Calculated properties

compound & symmetry & method & result & observed \\
\hline
Ca2MnAlSe5 & Cmc21 & DFT (r2SCAN) & net magnetization 0.44 Bohr magnetons per atom & - \\
Cr5N6 & P63/mcm & DFT (r2SCAN) & average volume per atom 8.7 Å3/atom & - \\
EuPdIn & No. 62 & DFT (r2SCAN) & average volume per atom 23.6 Å3/atom & volume = 23.71 Å³/atom (diffraction) \\
PdRhTe$_{4}$ & No. 10 & r²SCAN+rVV10 & principal component of the electric field gradient at the palladium site 2.91 ×10²¹ V/m²; asymmetry parameter of the electric field gradient at Pd 0.65; absolute value of eQV_zz/h at the palladium nucleus 46.4 MHz; highest ν$_{NQR}$(Pd) 13.0 MHz; principal component of the electric field gradient at the rhodium site 2.82 ×10²¹ V/m²; asymmetry parameter of the electric field gradient at Rh 0.11 & - \\